Calculated properties

PdNi3GeSi3 (space group Pm) / PBE (remark: doubtful: it includes the strain energy of another functional's geometry) / formation energy per atom: -0.43 eV/atom
InN (space group F-43m) / r2SCAN (remark: without LO-TO splitting) / highest phonon wavenumber at q = 0 (without LO–TO splitting): 458 cm⁻¹ [measured: InN (F-43m): highest zone-centre phonon = 457 cm⁻¹ (film, Raman scattering)]
Pb3HfTi2Se9 (space group Cmmm) / PBE (remark: doubtful: it includes the strain energy of another functional's geometry) / formation energy per atom: -0.67 eV/atom
CuPt (space group P4/mmm), [100]–[001] shear strain: +2.25% / r2SCAN / electronic DOS in a window of about ±0.2 eV centered on the Fermi energy: 0.820 states/eV per atom / E(ε) − E(0): 1.932 meV per atom / shear stress component: 2.057 GPa
GeSi2O6 (space group C2) / vdW-DF-cx / calculated bandgap energy: 4.38 eV
PbSi5 (space group P3m1) / PBE / electronic DOS in a window of about ±0.2 eV centered on the Fermi energy: 0.151 states/eV per atom
Ge3Si3N8 (space group P-6), -1.2% biaxial strain in the (0001) plane / PBEsol / static dielectric constant: 9.3
HgZnTe2 (space group P3m1) / SevenNet-l3i5 (machine-learned potential) / volume: 33.2 A^3/atom
ScInGa2O6 (space group P-3m1), (10-10) in-plane biaxial strain of -3%, no out-of-plane cell relaxation / PBE / calculated lowest direct band-gap energy E_dir: 2.844 eV
B19 MoIr (space group Pmma), +2% uniaxial deformation along [010], cell otherwise fixed / r2SCAN / electronic DOS in a window of about ±0.2 eV centered on the Fermi energy: 0.673 states/eV per atom / mean Fermi velocity ⟨vF⟩: 5.722 10⁵ m/s / E(ε) − E(0): 11.01 meV per atom / uniaxial normal stress (compression negative): 11.63 GPa
ordered W0.5Mo0.5O3 (space group P21), -2% (001) biaxial strain / PBE / calculated lowest direct band-gap energy E_dir: 1.374 eV
C15 LaNi2 (space group Fd-3m), -4.5% (001) biaxial strain / PBE (remark: without LO-TO splitting) / highest phonon wavenumber at q = 0 (without LO–TO splitting): 248 cm⁻¹
CoNi3Ge2Si2 (space group Pm), +1.5% (001) biaxial strain / SevenNet-l3i5 (machine-learned potential) / E(ε) − E(0): 2.823 meV per atom / ⟨σ∥⟩ (tension positive): 2.333 GPa
MgZn2S3 (space group Cc) / PBE (remark: doubtful: it includes the strain energy of another functional's geometry) / formation energy per atom: -0.99 eV/atom
PbHgSe2 (space group R-3m) / revTPSS (remark: doubtful: it includes the strain energy of another functional's geometry) / formation energy per atom: -0.29 eV/atom
CdBi2 (space group P6/mmm) / PBE / bulk modulus: 44 GPa